DFT results

formula; symmetry; case; functional; remark; result; experimental value
SnSi4Ge5; I-4; +2% uniaxial strain along [100]; DFT (r2SCAN); -; "hole effective mass (harmonic mean over directions) 0.135 m_0; strain-induced change in total energy 3.205 meV per atom; stress along the uniaxial loading direction (positive for tension) 2.378 GPa"; -
trigonal Se; P3221; -2.25% uniaxial strain along [11-20]; r2SCAN+D3(BJ); -; "lattice parameter c 5.035 Å; density ρ 4.903 g/cc; nearest-neighbor distance averaged over all atoms 2.385 Å; shortest Se–neighbor distance in the first coordination shell 2.384 Å; longest Se–neighbour distance in the first coordination sphere 2.387 Å; ⟨ε_⊥⟩ 0.644 %"; "unstrained Se (metallic, P3121): density = 4.79 g/cm³ (298 K); unstrained Se (trigonal chain structure, P3121): a = 4.368, c = 4.958 Å (x-ray diffraction)"
MgB2H8; P42nm; +1% biaxial strain in the (100) plane, other dimensions held; optB86b-vdW; -; hole effective mass (harmonic mean over directions) 1.887 m_0; -
Cr4 Sb2 Sc1; P42nm; -; DFT-PBE; -; "a-axis lattice constant 7.335 Å; lattice parameter c 4.369 Å"; -
wolframite-type zinc tungstate; -; (001) biaxial strain, ε = +1%; HSE06@PBE; -; calculated band gap 4.65 eV; -
S3 Se1 Sn1 W1; P3m1; -; r2SCAN+D3(BJ); -; E_form -0.45 eV per atom; -
Li1 Na3 S4; P-3m1; (0001) biaxial strain, ε = +2.4%; DFT-PBEsol; doubtful; average electron effective mass 0.92 m_0; -
As1 Bi5 Ga1 In5; Pmm2; -; PBE+D3; -; E_form -0.01 eV per atom; -
Pb1 Se2 Sn1; P4/mmm; -; MACE-MPA-0 (machine-learned potential); -; average volume per atom 29.0 Å^3/atom; -
WO3 (tungsten(VI) oxide); P-421m; +2.4% (001) biaxial strain, out-of-plane dimension fixed; DFT-PBE; -; calculated smallest valence-to-conduction band gap at the same k-point 1.678 eV; unstrained WO3 (P21/c): smallest direct gap = 3.5 eV (direct optical gap, photoelectrochemical)
As2 Ga5 P2 Sb1; R3m; (0001) biaxial strain, ε = +3%; DFT-PBE; -; "strain-induced change in total energy 16.86 meV per atom; mean in-plane normal stress in the tension-positive convention 3.703 GPa"; -
Ag1 Li1 Nb1 O6 Ta1; R3; same cell size and shape as NaLiTaNbO6; DFT-PBE; -; hole effective mass (harmonic mean over directions) 2.120 m_0; -
HfSi5C3Ge3; P3m1; -; DFT-PBE; -; D(E) averaged from about 0.4 eV below to about 0.4 eV above E_F 0.287 states/eV per atom; -
hexagonal boron nitride; -; -; LDA (VWN); -; calculated band gap 3.36 eV; band gap = 6.4 eV (hexagonal, approximate)
N3 Sc2 Y1; P-3m1; -; DFT-PBEsol; -; "density ρ 5.008 g/cc; nearest-neighbor distance averaged over all atoms 2.287 Å; a-axis lattice constant 3.256 Å; lattice parameter c 7.975 Å; ⟨d⟩ from the Y site to its 6 NNs 2.366 Å"; -
Ba2InTaO6 (barium indium tantalate); P4/mmm; -; PET-OMAD-S (machine-learned potential); -; average volume per atom 14.3 Å^3/atom; -
Mo1 S8 Sn3; R-3m; (0001) biaxial strain, ε = -1%; DFT-PBE; -; average volume per atom 23.7 Å^3/atom; -
Ga5AlP6; Cm; -1% uniaxial strain along [010]; PBE+D3; doubtful; average electron effective mass 0.33 m_0; -
InAlPSb; Pmm2; +2.4% uniaxial strain along [001], other dimensions held; DFT-PBEsol; -; lowest zone-centre optic mode frequency (negative when imaginary) 64.91 1/cm; -
AlTaO4 (aluminium tantalate); Cmc21; (001) biaxial strain, ε = +0.75%; DFT-PBEsol; -; average volume per atom 11.9 Å^3/atom; unstrained AlTaO4 (C2/m): volume = 11.73 Å³/atom (diffraction)
KLaTiO4; P4/nmm; -; DFT (r2SCAN); doubtful; hole effective mass (harmonic mean over directions) 4.676 m_0; -
ZrSiO4 (zirconium orthosilicate); P2; -; DFT (r2SCAN); -; "density ρ 3.262 g/cc; nearest-neighbor distance averaged over all atoms 1.713 Å; a-axis lattice constant 5.886 Å; unit-cell parameter b 5.555 Å; lattice parameter c 8.706 Å; β angle of the conventional unit cell 100.4 deg"; ZrSiO4 (zircon, I41/amd): density = 4.65 g/cm³ (specific gravity)
Ge3 N8 Si2 Sn1; C2; -; PET-MAD-S 1.6 (machine-learned potential); -; B_0 213 GPa; -
Ir3 O8 Ti1; C2/m; +3.6% [010] uniaxial strain; DFT-PBEsol; -; "longest O–neighbour distance in the first coordination sphere 2.023 Å; ⟨ε_⊥⟩ -1.331 %"; -